Calculated properties

* PdCu5Al2 (103) (space group P4/mmm, tetragonal): DFT-r2SCAN work function 4.64 eV
* Cu2BeSnS4 (space group I-4), (110) surface: r²SCAN+rVV10 surface energy 1.05 J/m²
* Sn3Se3S (10-1) (space group P21/m, monoclinic): r²SCAN+rVV10 surface energy 0.30 J/m²
* Ti2Pd2Au (space group Cmcm), (110) surface: DFT-PBEsol surface energy 1.94 J/m²
* Sc4TiN5 (space group I4/mmm, tetragonal): DFT-r2SCAN density 4.52 g/cm³, energy above competing phases 15 meV/atom, cohesive energy 6.60 eV/atom, states at Fermi level 0.15 per eV per atom
* Hf5Ge3 (space group P63/mcm, hexagonal): DFT-PBEsol density 12.41 g/cm³, energy above competing phases 2 meV/atom, states at Fermi level 0.39 per eV per atom
* FeF3 (space group Fd-3m): r²SCAN+U volume 17.4 Å³ per atom [observed: volume 17.20 Å³/atom (diffraction)]
* monoclinic lithium metastannate (space group C2/c, monoclinic): r²SCANh, of the electrons alone, at long wavelengths birefringence 0.108, refractive index 1.817
* InGeS3 (space group P-31m), (0001) surface: DFT-r2SCAN surface energy 0.03 J/m²
* Cu3VTe4 (space group P-43m): DFT-HSE06 net moment 0.00 μB per atom
* CaTi5O11 (space group Pnma, orthorhombic): DFT-HSE06 net moment 0.00 μB per atom
* AgHg2AlTe4 (space group I-42m, tetragonal): DFT-r2SCAN volume 33.0 Å³ per atom
* Ag2CuPO4 (space group P1, triclinic): DFT-HSE06 calculated band gap 1.72 eV
* Y3Rh4Hg (11-26) (space group R-3m, rhombohedral): DFT-PBEsol surface energy 1.60 J/m²
* Ca3In2O6 (space group Pmc21, orthorhombic): r²SCANh net moment 0.00 μB per atom
* Rb2TiTeO6 (space group R3): a fit to the RPA's screening (on r²SCAN's bands) inverse range of the screening 1.35 Å⁻¹
* RuTa2O7F (space group Cmmm, orthorhombic): DFT-r2SCAN largest atomic moment 1.32 μB, magnetisation 0.00 T
* CaPb2UO6 (space group P21/c, monoclinic): DFT-r2SCAN energy of formation -2.52 eV per atom
* Al2MoO6 (space group P42/mnm): DFT-r2SCAN lattice thermal conductivity along a at 300 K by the Boltzmann equation in r2SCAN 11.97 W/(m K), lattice thermal conductivity along b at 300 K by the Boltzmann equation in r2SCAN 11.97 W/(m K), lattice thermal conductivity along c at 300 K by the Boltzmann equation in r2SCAN 9.72 W/(m K), free path beyond which half of the heat is carried at 300 K by the Boltzmann equation in r2SCAN 31.1 nm, mean lattice thermal conductivity with one isotope of each element at 300 K by the Boltzmann equation in r2SCAN 11.41 W/(m K), share of the heat-carrying phonons' scattering that is by four-phonon collisions at 300 K by the Boltzmann equation in r2SCAN 5.2 %
* Dy3MgIn (001) (space group Cmcm, orthorhombic): DFT-r2SCAN work function 3.45 eV
* Y3AsSe2 (space group Immm, orthorhombic): DFT-r2SCAN resistivity at 300 K of a square wire 8 nm wide in r2SCAN, with any correction for spin-orbit coupling 29.9 μΩ cm, Drude lifetime of the electrons at 300 K in r2SCAN, with any correction for spin-orbit coupling 8.8 fs, phonon-limited resistivity at 77 K by Ziman's formula in r2SCAN, with any correction for spin-orbit coupling 3.64 μΩ cm, plasma energy in r2SCAN, with any correction for spin-orbit coupling 5.08 eV, rise of the phonon-limited resistivity with temperature at 300 K in r2SCAN, with any correction for spin-orbit coupling 0.356 % per K, ratio of the highest to the lowest resistivity by direction in r2SCAN, with any correction for spin-orbit coupling 1.39
* Fe2TiIn (331) (space group Fm-3m, cubic): DFT-r2SCAN surface energy 1.60 J/m²
* RbF·H2O (space group Pnma, orthorhombic): DFT-HSE06 calculated least direct gap 7.32 eV, density 2.80 g/cm³, energy above competing phases -5 meV/atom
* lithium aluminide (space group Pm-3m, cubic): DFT-r2SCAN volume 15.3 Å³ per atom